- ordered Hf0.5Ti0.5Ag (P4mm): r2SCAN-L V/N 18.3 Å³/atom
- LiLa2AgO2Se2 (P-4m2): r2SCAN+D3(BJ)-ATM (remark: without LO-TO splitting) top zone-centre optical mode 455 cm^-1
- NiSi2P3 (Imm2), under uniaxial strain of +1% in the [100] direction: SCAN+rVV10 DOS within ~0.2 eV of EF 0.232 states/eV per atom
- hexagonal LiO (P63/mmc), +3% shear strain between [0001] and [11-20]: r²SCAN (remark: without LO-TO splitting) top zone-centre optical mode 837 cm^-1 [experiment: unstrained LiO (P63/mmc): highest zone-centre phonon = 790 cm⁻¹ (powder, Raman)]
- MgTi2Au3 (P4/mmm): LDA+SOC DOS within ~0.2 eV of EF 1.088 states/eV per atom, highest spin magnetic moment among all atomic sites 0.000 Bohr magnetons
- ScRh2NiB (P4/mmm), -1.5% biaxial strain in the (110) plane: HSE06 theoretical band gap 0.00 eV
- Nb5Ru (Cmmm): r2SCAN+SOC DOS within ~0.2 eV of EF 0.734 states/eV per atom
- In4AuSb5 (I-4): PBEsol V/N 33.4 Å³/atom